| crystal | symmetry | case | experimental value | theory | remark | result |
|---|---|---|---|---|---|---|
| Sc₄SbS₂ | Cmcm | -4.5% biaxial strain in (001), no Poisson relaxation | - | HISS | - | density of states N(E) averaged over approximately E_F ± 0.4 eV 0.345 states/eV per atom; energy relative to the unstrained structure 61.43 meV atom⁻¹; direction-averaged in-plane stress σ_ip (positive for tension) -12.01 GPa |
| Cu8Ti3 | C2/m | - | - | PBEsol | - | density of states N(E) averaged over approximately E_F ± 0.4 eV 0.723 states/eV per atom; degree of spin polarisation around E_F 3.03 %; maximum spin magnetic moment on a single atom 0.229 μB |
| HfTiW₂Si₂ | Amm2 | - | - | MACE-MPA-0 (machine-learned potential) | - | frequency of the lowest Γ-point optical mode (negative values denote imaginary frequencies) 72.62 cm⁻¹ |
| K₂CuC₂O₆ | Fdd2 | - | volume = 14.11 Å³/atom (diffraction) | HSE06 | - | average volume per atom 15 Å^3/atom |
| CaRuC | P4/nmm | at 3 GPa | - | PBEsol | - | density of states N(E) averaged over approximately E_F ± 0.2 eV 0.489 states/eV per atom |
| TaV₃Ni₄ | Pmm2 | - | - | PBEsol | - | density of states N(E) averaged over approximately E_F ± 0.2 eV 0.790 states/eV per atom |
| CoNbO3 | R-3 | - | - | LDA | not the ground state | maximum spin magnetic moment on a single atom 1.954 μB |
| FePd₂PtNi₄ | Pmmm | - | - | HSE06 | - | formation energy -0.3 eV per atom |
| Ba₃ZnAs₂O | P4/mmm | - | - | PBEsol | - | frequency of the lowest Γ-point optical mode (negative values denote imaginary frequencies) -128.6 cm⁻¹ |
| Ni₄Cu₃ | I4/mmm | using the Zn₄Cu₃ cell parameters | - | HSE06 | doubtful: it relaxed to a cell whose proportions differ from the given one's by over 8% | theoretical band gap 0.0 eV |
| AgZnSbO₄ | I4̄ | using the AgZnAsO₄ cell parameters | - | PBEsol+D3(BJ) | - | theoretical band gap 0.2 eV |
| Cs₂CuRhF₆ | Fm3̄m | - | - | PBEsol | - | elastic modulus C44 30.11 GPa; median optical transition energy 1.321 eV; Hill-averaged Poisson ratio 0.422 |
| Mn₂Zr₂CSi₂ | I4/mmm | - | - | LDA | - | average volume per atom 13 Å^3/atom |
| SiH₃F₂NOS | P1̄ | under 0.5 GPa | - | rev-vdW-DF2 | doubtful | directional harmonic mean hole mass ⟨1/m_h*⟩⁻¹ 3.534 m_0 |
| PuS | Pm-3m | - | - | vdW-DF2 | - | Debye temperature (elastic) 200.3 K |
| K₂BaMnV₂O₈ | P3̄m1 | ε_biax = -1% in the (112̄0) plane | unstrained K2BaMnV2O8 (P-3m1): a = 5.734, c = 7.386 Å (293 K, diffraction) | r2SCAN | - | lattice parameter a 5.663 Å; unit cell dimension c 7.284 Å; ρ_calc 4.073 g cm⁻³; average nearest-neighbor distance 1.936 Å; shortest bond length from V to its first coordination sphere 1.679 Å; distance from V to its farthest first-shell neighbor 1.732 Å |
| Sr2CaMgCl8 | Cmmm | +1% biaxial strain in the (100) plane | - | r2SCAN | - | average volume per atom 29 Å^3/atom |
| Ba₂TaGeO₆ | P4/mmm | - | - | optB86b-vdW | - | density of states N(E) averaged over approximately E_F ± 0.2 eV 0.076 states/eV per atom |
| Sc₂FeCo₃ | R3̄m | ε_biax = +1.6% in the (0001) plane | - | PBEsol+DMFT | - | theoretical band gap 0.0 eV |
| AuAg₂Sn₄ | C2/m | ε_biax = +3% in the (001) plane | - | r2SCAN | - | lattice parameter a 13.63 Å; length of lattice vector b 4.563 Å; unit cell dimension c 5.673 Å; ρ_calc 8.745 g cm⁻³; average nearest-neighbor distance 2.845 Å; shortest bond length from Au to its first coordination sphere 2.843 Å |
| Ru₃Co₂Rh₃ | Pmm2 | under 2.5 GPa | - | PBEsol | - | lattice parameter a 2.651 Å; length of lattice vector b 4.170 Å; unit cell dimension c 9.108 Å; ρ_calc 12.03 g cm⁻³; average nearest-neighbor distance 2.571 Å; shortest bond length from Ru to its first coordination sphere 2.549 Å |
| CsRbCdNiF6 | F-43m | spins alternating (111) planes | - | HSE06 | - | magnetic moment per atom 0.0 μB per atom |
| Cu₄In₂Al₂S₆TeSe | P1 | - | - | HSE06 | - | distance from S to its farthest first-shell neighbor 2.502 Å |
| CaRhO₆Br | P312 | ε_biax = -2.4% in the (0001) plane | - | r2SCAN | - | average volume per atom 12 Å^3/atom |